DFT results

MACE-MPA-0 (machine-learned potential) gives Ag2H6N2IBr [Pm, no. 6] a volume of 18 Å³ per atom.
DFT-PBEsol gives Mo3WO12 [Cm] (+2.4% biaxial strain in the (001) plane) a volume of 14 Å³ per atom.
HISS gives AgFeS2 [I-4] a volume of 21 Å³ per atom. When AgFeS2 (I-42d) is measured, the volume is 20.04 Å³/atom (diffraction).
HSE03 gives Nb6RuAu [Pm-3] a volume of 17 Å³ per atom.
DFT-r2SCAN predicts that Hf5ZrAuSn [Pmm2, no. 25] has a volume of 21 Å³ per atom.
HISS predicts that BaRuIrAs2 [I-4m2] has a volume of 21 Å³ per atom.
DFT-HSE06 gives Zr4PtGa [I422, no. 97] a volume of 20 Å³ per atom.
DFT-PBEsol gives Li2SrCaBi2 [P-3m1, no. 164] a volume of 27 Å³ per atom.
DFT-PBEsol predicts that HfTiPt2W2 [Imm2, no. 44] has a volume of 17 Å³ per atom.
DFT-PBEsol predicts that Sc3RuAg2 [P4/mmm, no. 123] (under uniaxial strain of -1% in the [001] direction) has a volume of 18 Å³ per atom.
MS2 gives LiTaRuSi [F-43m, no. 216] a volume of 13 Å³ per atom.
DFT-PBEsol gives Mg2CdZnSe2S2 [Amm2, no. 38] a volume of 24 Å³ per atom.